Calculations on monoclinic Pt3Ga2Sn2 (space group Cm) with DFT (LDA) (remark: doubtful: it includes the strain energy of another functional's geometry) yield a formation energy per atom of -0.5 eV atom⁻¹.
With MACE-MPA-0 (machine-learned potential), we obtain for monoclinic FeCrB7C (space group Pm) a formation energy per atom of -0.1 eV atom⁻¹.
Calculations on paraelectric LiNbO3 (space group R-3c) with SevenNet-l3i5 (machine-learned potential) yield a formation energy per atom of -2.4 eV atom⁻¹. When LiNbO3 (R3c) is measured, the formation enthalpy is -1338 kJ/mol.
Calculations on monoclinic Na3AgNiO3 (space group Cc) with PBE+U yield a formation energy per atom of -1.2 eV atom⁻¹.
Calculations on PtNiGe2 (space group P21/m) with r2SCAN+rVV10 (remark: doubtful: it includes the strain energy of another functional's geometry) yield a formation energy per atom of -0.4 eV atom⁻¹.
With DFT (LDA), we obtain for tetragonal CdNiPCl (space group I-4m2) (remark: doubtful: it includes the strain energy of another functional's geometry) a formation energy per atom of 0.0 eV atom⁻¹.
With revTPSS, we obtain for tetragonal double perovskite Sr2IrCoO6 (remark: doubtful: it includes the strain energy of another functional's geometry) a formation energy per atom of -1.7 eV atom⁻¹.
Calculations on tetragonal yttrium orthotantalate (space group P-4m2) with DFT (r2SCAN) yield a formation energy per atom of -3.3 eV atom⁻¹. Experimentally, YTaO4 (M' monoclinic, P2/c) has a formation enthalpy of -2067 kJ/mol (powder, 298 K, oxide melt solution calorimetry with literature oxide enthalpies).
Calculations on Gd3B2O6F3 (space group C2/c) with PBE+U yield a formation energy per atom of -3.7 eV atom⁻¹.
With MACE-MPA-0 (machine-learned potential), we obtain for monoclinic carbon dioxide (space group C2/c) a formation energy per atom of -0.9 eV atom⁻¹.
Calculations on rhombohedral ScGaO3 (space group R32) with DFT-PBEsol yield a formation energy per atom of -2.7 eV atom⁻¹.
With PET-OMat-S (machine-learned potential), we obtain for monoclinic YSc4GaN6 (space group Cm) a formation energy per atom of -1.5 eV atom⁻¹.
With DFT-PBEsol, we obtain for orthorhombic diiron phosphide (space group Pnma) a formation energy per atom of -0.6 eV atom⁻¹. Experimentally, Fe2P (P-62m) has a formation enthalpy of -39 kcal/mol (298 K).
Calculations on tetragonal Sn4SSe3 (space group P4/mmm) with DFT (r2SCAN) yield a formation energy per atom of -0.4 eV atom⁻¹.
With DFT (r2SCAN), we obtain for tetragonal K2TaNbO6 (space group P4/mmm) a formation energy per atom of -2.9 eV atom⁻¹.
Calculations on trigonal ScLuIn2O6 (space group P-3m1) with DFT-PBE yield a formation energy per atom of -2.5 eV atom⁻¹.
Calculations on monoclinic HfPtSe2Te2 (space group P2/m) with rev-vdW-DF2 yield a formation energy per atom of -0.6 eV atom⁻¹.
Calculations on rhombohedral NaPt4Sb2 (space group R-3m) with MS2 (remark: doubtful: it includes the strain energy of another functional's geometry) yield a formation energy per atom of -0.3 eV atom⁻¹.
With DFT (r2SCAN), we obtain for CoNiAl4 (space group P4/nmm) (remark: doubtful: it includes the strain energy of another functional's geometry) a formation energy per atom of -0.3 eV atom⁻¹.
Calculations on Ga4Al2P3Bi3 (space group P-4m2) with SevenNet-0 (machine-learned potential) (remark: doubtful: it relaxed to a cell whose proportions differ from the given one's by over 8%) yield a formation energy per atom of -0.1 eV atom⁻¹.
With rev-vdW-DF2, we obtain for trigonal Sc5BN6 (space group P3m1) (remark: doubtful: it includes the strain energy of another functional's geometry) a formation energy per atom of -1.5 eV atom⁻¹.
With PET-MAD-S 1.6 (machine-learned potential), we obtain for orthorhombic Ti4AgCu3 (space group Amm2) a formation energy per atom of -0.1 eV atom⁻¹.
With DFT-PBE, we obtain for orthorhombic ScCuOSe (space group Pmm2) a formation energy per atom of -1.6 eV atom⁻¹.
With DFT-PBE, we obtain for tetragonal TiMoRu2 (space group P4/mmm) a formation energy per atom of -0.3 eV atom⁻¹.
Calculations on hexagonal HfWAl (space group P-6m2) with PET-OMat-S (machine-learned potential) yield a formation energy per atom of 0.2 eV atom⁻¹.
With DFT-PBEsol, we obtain for rhombohedral KLiTaNbO6 (space group R3) a formation energy per atom of -2.6 eV atom⁻¹.
With DFT-PBEsol, we obtain for orthorhombic Ag12Sn3Sb (space group Pmm2) a formation energy per atom of 0.0 eV atom⁻¹.
Calculations on trigonal NbMoN2 (space group P-3m1) with DFT (LDA) yield a formation energy per atom of -1.1 eV atom⁻¹.
With rev-vdW-DF2, we obtain for trigonal Sb2PCl (space group P3m1) a formation energy per atom of -0.1 eV atom⁻¹.
Calculations on tetragonal Sr2TiNbO6 (space group P4/mmm) with DFT-PBE yield a formation energy per atom of -3.0 eV atom⁻¹.
With DFT-PBE, we obtain for orthorhombic HfZr3S8 (space group Amm2) a formation energy per atom of -1.3 eV atom⁻¹.
Calculations on hexagonal ZrMoTe4 (space group P-6m2) with r2SCAN+rVV10 yield a formation energy per atom of -0.6 eV atom⁻¹.